First-principles data

Ni12Mo2NbTa (Pmm2, orthorhombic) (-2.25% biaxial strain in the (001) plane) was studied in DFT-LDA, where its longest Ta–X distance (X = first-shell neighbor) equals 2.589 Å and its strain along the (001) plane normal equals 2.089 %.

Within r²SCAN, CdZn7S8 (P3m1) (+1.8% shear strain between [0001] and [1-100]) (remark: without LO-TO splitting) is found to have a highest phonon wavenumber at q = 0 (without LO–TO splitting) of 348 cm^-1.

ordered Hf0.5Zr0.5O2 (I41/a, tetragonal) was studied in MACE-MPA-0+D3(BJ) (machine-learned potential), where its average volume per atom equals 11.3 Å³ per atom.

Within r²SCAN, Ti3C2Ge (P63/mmc, hexagonal) is found to have an average volume per atom of 12.3 Å³ per atom.

In experiments on HfGeO4 (I41/a), the volume is 10.34 Å³/atom (diffraction). Within GGA-PBE, HfGeO4 (hafnium germanate) (Cmmm, orthorhombic) is found to have an average volume per atom of 11.4 Å³ per atom.

Within MACE-MPA-0+D3(BJ) (machine-learned potential), Zn4GeSiO8 (I-4) (+1.5% uniaxial strain along [100]) is found to have a strain energy Es of 0.522 meV/atom and a uniaxial stress (tension positive) of 0.950 GPa.

Within PET-MAD-S 1.6 (machine-learned potential), NbHfPb2O6 (P4/mmm, tetragonal) (at 9 GPa) is found to have an average volume per atom of 13.1 Å³ per atom.

Within r²SCAN, GaMg2K (F-43m, cubic) is found to have an E_form of 0.20 eV per atom.

Within GGA-PBEsol, Mo3W2Nb (C2/m, monoclinic) (-1.6% biaxial strain in the (001) plane) is found to have a density of states within about 0.2 eV of the Fermi energy of 0.469 states/eV per atom.

ordered SnSe0.5Te0.5 (R-3m, rhombohedral) was studied in r²SCAN, where its lowest zone-center optical phonon frequency (negative if imaginary) equals -49.53 cm^-1.

NiCdMgO3 (Cmc21, orthorhombic) (on the lattice of MgCdZnO3) was studied in GGA-PBEsol, where its average nearest-neighbor distance ⟨dNN⟩ equals 1.998 Å and its mean bond length between the Ni site and its 4 nearest neighbours equals 1.949 Å.

GeBiInTe4 (I-4m2, tetragonal) was studied in revPBE, where its density of states within about 0.2 eV of the Fermi energy equals 0.356 states/eV per atom.

In the lab, unstrained V4GaS8 (F-43m) shows a saturation moment per atom of 0.062 μB. Within DFT-LDA, V4GaS8 (F-43m) (+1.2% uniaxial strain along [001]) is found to have a net spin moment of 0.37 μ_B/atom.

Within PET-OMAD-S (machine-learned potential), BiBa4As (Cmcm, orthorhombic) (remark: without LO-TO splitting) is found to have a highest phonon wavenumber at q = 0 (without LO–TO splitting) of 113 cm^-1.

Within PBE+U, Ni2Na6O5 (P42/mnm, tetragonal) is found to have an average volume per atom of 15.2 Å³ per atom.

As measured, In (I4/mmm) has a volume of 26.14 Å³/atom (diffraction). In (indium metal) (I-43d, cubic) was studied in GGA-PBEsol, where its average volume per atom equals 25.7 Å³ per atom.

Within GGA-PBEsol, Zr2PbBaO6 (P4/mmm, tetragonal) (+3% uniaxial strain along [110], other dimensions held) is found to have a strain energy Es of 10.32 meV/atom and a uniaxial stress (tension positive) of 7.798 GPa.

A 2D sheet of GaS (gallium monosulfide) was studied in r²SCAN, where its electron affinity (EA) equals 3.70 eV.

AlGa3P3As (Cm, monoclinic) was studied in GGA-PBEsol, where its harmonic mean of the directional hole effective masses equals 0.203 m_0.

MgCdSnGeO6 (R3) (+1.5% biaxial strain in the (0001) plane) was studied in vdW-DF-cx, where its average volume per atom equals 11.6 Å³ per atom.

Within GGA-PBE, VTiW2O8 (Pmmm, orthorhombic) (+3.6% shear strain between [010] and [001]) is found to have a density of states within about 0.4 eV of the Fermi energy of 0.646 states/eV per atom and a strain energy Es of 4.706 meV/atom.

AlMnLa2O6 (P4/mmm, tetragonal) (at 2.5 GPa) was studied in GGA-PBEsol, where its average volume per atom equals 10.9 Å³ per atom.

Within HSE06@PBE, Cs3AgS (P63/mmc) is found to have a calculated bandgap energy of 2.31 eV.

BiOBr (Pnma) (+1.5% biaxial strain in the (001) plane) was studied in GGA-PBEsol (remark: without LO-TO splitting), where its highest phonon wavenumber at q = 0 (without LO–TO splitting) equals 477 cm^-1.

Within HSE06@PBE, sinoite (disilicon dinitride oxide) (-3% biaxial strain in the (001) plane, other dimensions held) is found to have a calculated lowest direct band-gap energy E_dir of 7.248 eV.

A 2D sheet of GeSe (germanium(II) selenide) was studied in GGA-PBE, where its electron affinity (EA) equals 3.39 eV.

WZrAs2O2 (Cm, monoclinic) (on the lattice of ZrWP2O2) was studied in GGA-PBE, where its calculated bandgap energy equals 0.00 eV.

Ga2InAs2Sb (P3m1, trigonal) (+2.4% uniaxial strain along [1-100], other dimensions held) was studied in GGA-PBEsol, where its average nearest-neighbor distance ⟨dNN⟩ equals 2.555 Å, its smallest first-neighbour distance of gallium equals 2.476 Å and its longest Ga–X distance (X = first-shell neighbor) equals 2.657 Å.

Experimentally, unstrained AlN (zinc blende, F-43m) has an electronic permittivity of 4.2. AlN (aluminium nitride) (F-43m, cubic) (+1.6% biaxial strain in the (001) plane, other dimensions held) was studied in r²SCAN, where its lowest zone-center optical phonon frequency (negative if imaginary) equals 629.2 cm^-1 and its ε∞ (isotropic average) equals 4.310.

SrPbNF (R3m, rhombohedral) (on the lattice of BaSrNF) was studied in GGA-PBEsol, where its CBM effective mass equals 0.32 m_0.

Li6CSe (P-6m2, hexagonal) (at 6 GPa) was studied in GGA-PBE, where its density of states within about 0.2 eV of the Fermi energy equals 0.105 states/eV per atom.

WTiO5 (Pmn21, orthorhombic) (-1.5% biaxial strain in the (100) plane) was studied in GGA-PBE, where its harmonic mean of the directional hole effective masses equals 2.179 m_0, its strain energy Es equals 5.099 meV/atom and its direction-averaged in-plane stress σip (positive for tension) equals -3.880 GPa.